First-principles data

Crystal & Symmetry & Case & Functional & Calculated E$_{gap}$ [eV] & experiment \\
\hline
Ru$_{2}$Ir$_{9}$Co & #123 & under biaxial strain of +1.2% in the (001) plane & r²SCAN & 0.0 & - \\
Y$_{2}$MnS$_{4}$ & #227 & uniaxial [001] strain of +2% & HSE & 1.9 & - \\
LuF3 & P63/m & on the lattice of NpF3 & HSE & 9.0 & - \\
CaPt$_{4}$Ag & #216 & - & HSE & 0.0 & - \\
Cu2B2S3Se & P1 & - & HSE & 2.6 & - \\
AgSbSn & #166 & - & GGA-PBEsol & 0.0 & - \\
Pb$_{2}$SBr$_{2}$ & #166 & - & DD-RSH-CAM & 2.3 & - \\
MnPd$_{4}$Pt & #12 & under biaxial strain of +1% in the (001) plane & HSE & 0.0 & - \\
HfRh$_{4}$In$_{2}$Si & #123 & under biaxial strain of -1% in the (001) plane & HSEsol & 0.0 & - \\
Nb3Ti2Se7Te3 & P3m1 & - & r2SCAN+rVV10 & 0.0 & - \\
SrNbNO2 & P4mm & - & GGA-PBEsol & 1.1 & SrNbNO2 (perovskite, I4/mcm): band gap 1.8 eV (powder, UV-vis diffuse reflectance spectroscopy) \\
BaSr$_{3}$Pd & #107 & - & GGA-PBEsol & 0.0 & - \\